Simulation summary

| compound | space group | case | experimental value | functional | remark | result |
|---|---|---|---|---|---|---|
| LuFe6Ge3Si3 | P-6m2, #187 | uniaxial strain ∥ [0001]: +0.8% | - | vdW-DF-C09 | - | density of states within about 0.4 eV of the Fermi energy 0.813 states/eV per atom; spin polarization near the Fermi level -43.71 %; largest local magnetic moment (spin contribution) 1.212 μB |
| tiemannite (HgSe) | - | -1.2% equibiaxial strain in (111) | - | r²SCAN | - | energy difference ΔE with respect to the unstrained lattice 2.103 meV/atom; average in-plane normal stress (+ tensile, − compressive) -0.959 GPa |
| MgV2O4 | Cmcm, #63 | - | - | PBE | - | magnetic moment per atom 0.5 μ_B/atom |
| TaNbO5 | C2/m, #12 | uniaxial strain ∥ [010]: -1.2% | - | r²SCAN | - | me* 0.73 m_e |
| TiNi2Al | Fm-3m, #225 | - | - | PBE | - | V/N 13 Å³/atom |
| KScZr2O6 | Pmm2, #25 | - | - | PBE | - | E_f -3.1 eV atom⁻¹ |
| Nb2CN | Pmmn, #59 | uniaxial strain ∥ [001]: +1% | - | PBEsol | - | density of states within about 0.2 eV of the Fermi energy 0.418 states/eV per atom; energy difference ΔE with respect to the unstrained lattice 1.177 meV/atom; uniaxial stress (tension positive) 3.824 GPa |
| infinite-layer CaCuO2 | - | - | CaCuO2 (infinite-layer, P4/mmm): highest zone-centre phonon 573 cm⁻¹ (film, 300 K, infrared reflectivity) | vdW-DF-cx | without LO-TO splitting | highest-frequency Γ mode without LO–TO splitting 588 cm⁻¹ |
| TiSiO4 | Pmma | - | - | MACE-MPA-0 (machine-learned potential) | without LO-TO splitting | highest-frequency Γ mode without LO–TO splitting 1117 cm⁻¹ |
| Ti3PtS8 | R-3m, #166 | - | - | PBE | - | G_Hill 25.53 GPa; aggregate Young's modulus Y (VRH) 63.99 GPa; elastic modulus C11 94.03 GPa; elastic modulus C12 26.17 GPa; elastic modulus C13 19.92 GPa |
| ScGa3B3 | R3m | - | - | PBE | - | density of states within about 0.2 eV of the Fermi energy 0.348 states/eV per atom |
| L11 CoPt | - | FM state | CoPt (tetragonal, P4/mmm): saturation moment per atom 1.18 μB | PBE | - | magnetic moment per atom 1.1 μ_B/atom |
| Ru2PtNiAl4 | Pm | - | - | PBE | - | Al-site bond distance averaged over the first neighbor shell 2.595 Å |
| InGa3Se2S2 | P3m1, #156 | uniaxial strain ∥ [1-100]: +1.5% | - | PBE+D3(BJ) | without LO-TO splitting | highest-frequency Γ mode without LO–TO splitting 317 cm⁻¹ |
| ZrWSi4 | C2/m, #12 | - | - | PBEsol | - | density of states within about 0.2 eV of the Fermi energy 0.312 states/eV per atom |
| WRuIrCo | Pmmm | - | - | PBEsol | without LO-TO splitting | highest-frequency Γ mode without LO–TO splitting 219 cm⁻¹ |
| Ba2S3 | I41md | +4.5% uniaxial strain along [001] | - | HSE06@PBE | - | computed band gap Eg 2.6 eV |
| HfNi2 | Fd-3m, #227 | in the HfZn2 lattice | - | vdW-DF-cx | - | magnetic moment per atom 0.0 μ_B/atom |
| SnCSi | Cm, #8 | - | - | PET-MAD-S 1.6 (machine-learned potential) | - | softest optical mode frequency at q = 0 (negative if unstable) 74.93 cm⁻¹ |
| CuCo6Ni | Pm | - | - | PBEsol | - | ⟨dNN⟩ (Cu site, 12-fold coordination) 2.471 Å |
| CsCl-type RuAl | - | - | Poisson's ratio 0.28 (polycrystal, experimental column of Table 8) | PBE | - | elastic modulus C44 123.3 GPa; VRH Poisson's ratio 0.274; longitudinal sound velocity vl (polycrystalline) 6.617 km/s; polycrystalline transverse sound velocity 3.694 km/s; elastic Debye temperature θD 512.5 K |
| tetragonal perovskite BaTiO3 | - | - | a = 3.992 Å (perovskite), density 6 g/cm³ (perovskite, approximate) | PBEsol | - | a-axis length 3.967 Å; lattice parameter c 4.070 Å; density 6.044 g/cm³; mean nearest-neighbor separation 2.089 Å; minimum first-shell distance around Ti 1.840 Å; distance from Ti to its farthest first-shell neighbor 2.230 Å |
| GeSi4C5 | I-4m2 | - | - | PBEsol | - | V/N 11 Å³/atom |
| Bi2S3 | - | sheet, +2.4% biaxial strain in its plane | - | rSCAN | - | computed minimum direct band gap 1.650 eV |
| PtCoO2 | R-3m | - | band gap 0 eV (delafossite 3R, metallic, no gap) | PBEsol | - | computed band gap Eg 0.0 eV |
| Be3ZnO4 | I-42m | - | - | PBE | - | V/N 8 Å³/atom |
| Sn3S4Se2 | P-3m1 | - | - | HSE06@PBE | - | computed minimum direct band gap 1.595 eV |
| B1 CsH | - | - | - | PBEsol | - | mean electronic dielectric constant ε∞ 3.296 |
| Mn6AgCu2O12 | P-3 | - | - | PBE+U | - | V/N 10 Å³/atom |
| Tl2ZnCrF7 | Ima2 | - | - | r²SCAN | - | magnetic moment per atom 0.3 μ_B/atom |
| In3GaTe4 | - | sheet, +1.5% biaxial strain in its plane | - | PBE | - | CBM depth below vacuum 4.3 eV |
| CdSeMoO6 | - | freestanding sheet | - | PBEsol | - | computed band gap Eg 3.3 eV |